Calculated properties

- NaLiSn2I6 [No. 146]: r2SCAN (remark: without LO-TO splitting) highest phonon wavenumber at q = 0 (without LO–TO splitting) 177 1/cm
- BeSe [No. 129], uniaxially strained by -1% along [100]: LDA (remark: without LO-TO splitting) highest phonon wavenumber at q = 0 (without LO–TO splitting) 626 1/cm; vs observed: BeSe (F-43m): highest zone-centre phonon = 501 cm⁻¹ (film, Raman scattering)
- MgZr3N [No. 47]: PET-OMAD-S (machine-learned potential) (remark: without LO-TO splitting) highest phonon wavenumber at q = 0 (without LO–TO splitting) 578 1/cm
- CsRbSbF5 [No. 38], ε_biax = -1.6% in the (100) plane: PBEsol (remark: without LO-TO splitting) highest phonon wavenumber at q = 0 (without LO–TO splitting) 522 1/cm
- MnSi2 [No. 181]: optPBE-vdW (remark: without LO-TO splitting) highest phonon wavenumber at q = 0 (without LO–TO splitting) 436 1/cm
- Mg2Rh3In [No. 65], uniaxially strained by -2.25% along [100]: r2SCAN (remark: without LO-TO splitting) highest phonon wavenumber at q = 0 (without LO–TO splitting) 320 1/cm
- ordered Ga0.375Al0.625Sb [No. 160]: r2SCAN (remark: without LO-TO splitting) highest phonon wavenumber at q = 0 (without LO–TO splitting) 331 1/cm
- CuAl [Pmmm], on the lattice of PtAl: PBEsol (remark: without LO-TO splitting) highest phonon wavenumber at q = 0 (without LO–TO splitting) 198 1/cm
- Cd2Zn3S4Se [No. 119]: r2SCAN (remark: without LO-TO splitting) highest phonon wavenumber at q = 0 (without LO–TO splitting) 316 1/cm
- Rh2Ni2Mg3In [Fmmm]: PET-MAD-S 1.6 (machine-learned potential) (remark: without LO-TO splitting) highest phonon wavenumber at q = 0 (without LO–TO splitting) 334 1/cm
- WZ InP: HSE06 (remark: without LO-TO splitting) highest phonon wavenumber at q = 0 (without LO–TO splitting) 336 1/cm; vs observed: InP (F-43m): highest zone-centre phonon = 304 cm⁻¹ (at room temperature, by Raman scattering, on a single crystal)
- Ta2CSi [Pmn21]: MACE-MPA-0 (machine-learned potential) (remark: without LO-TO splitting) highest phonon wavenumber at q = 0 (without LO–TO splitting) 546 1/cm